DFT results

Formula & Symmetry & Method & Rigidity modulus [GPa] & Modulus of elasticity [GPa] & lab value \\
\hline
rhombohedral LiCuS & R-3m & r2SCAN+D4 & 37 & 93 & - \\
monoclinic Na₆Cu₃Ti₂GeO₁₂ & C2/m & r2SCAN+U & 70 & 174 & - \\
tetragonal FeGa₃ (iron trigallide) & P4₂/mnm & r2SCAN & 75 & 186 & - \\
cubic W₂ReTc & Fm-3m & PBEsol & 130 & 346 & - \\
GaBP2 & P-4m2 & r2SCAN & 91 & 217 & - \\
cubic Zr₈ON₆ & Fm-3m & r2SCAN & 116 & 299 & - \\
chalcopyrite zinc germanium diarsenide & I-42d & r2SCAN+rVV10 & 44 & 110 & - \\
BaCdSiS4 & Ama2 & r2SCAN+rVV10 & 18 & 47 & - \\
CsNaGd2S4 & R-3m & r2SCAN+rVV10 & 30 & 75 & - \\
triclinic NiTiGe₂O₇ & P1 & r2SCAN+U & 64 & 160 & - \\
Cd2ZnI6 & P21/c & r2SCAN & 6 & 14 & - \\
monoclinic Sm₂O₂(O₂) & C2/m & r2SCAN & 62 & 164 & - \\
wolframite-type scandium orthoniobate & - & r2SCAN & 69 & 184 & - \\
Mg4HfN4 & I-4 & r2SCAN & 29 & 78 & - \\
tetragonal La₄Al₃ & I4/mmm & r2SCAN & 25 & 61 & - \\
Ba5Pd4S & Immm & r2SCAN & 17 & 43 & - \\
hexagonal BeWN₂ & P6₃mc & r2SCAN+rVV10 & 197 & 488 & - \\
monoclinic NiAlO₂ & P2₁/m & r2SCAN+U & 90 & 232 & - \\
rhombohedral Sr₄BiO₃ & R-3m & r2SCAN+rVV10 & 38 & 97 & - \\
C54 titanium disilicide & Fddd & r2SCAN & 123 & 290 & shear modulus 116.9 GPa (single crystal, Hill average of Nakamura's measured elastic constants), Young's modulus 270 GPa (orthorhombic) \\
IrBe2Al & Fm-3m & r2SCAN & 46.3 & 128 & - \\
tetragonal Ga₂GeTe & I-42d & r2SCAN & 33 & 83 & - \\
monoclinic Ni₂ScIn₂SnO₈ & C2/m & r2SCAN & 42 & 115 & - \\
Ca2Y2TeSe3 & I4/mmm & r2SCAN & 39 & 97 & - \\
orthorhombic MnPdPt₂O₆ & Cccm & r2SCAN+U & 68 & 183 & - \\
triclinic C₂₉H₄ & P-1 & r2SCAN+rVV10 & 105 & 253 & - \\
monoclinic HfV₂O₆ & C2/m & r2SCAN+U & 41 & 105 & - \\
rhombohedral Os₄GaGe₃ & R3 & r2SCAN+rVV10 & 80 & 215 & - \\
tetragonal PdSi₃P₄ & I-42m & r2SCAN+rVV10 & 57 & 146 & - \\
monoclinic Zr₄TeS₁₁ & Pm & r2SCAN+rVV10 & 24 & 59 & - \\
BeSiPON3 & P21/m & r2SCAN & 123 & 312 & - \\
Na2Hg7 & R-3m & r2SCAN & 6 & 16 & - \\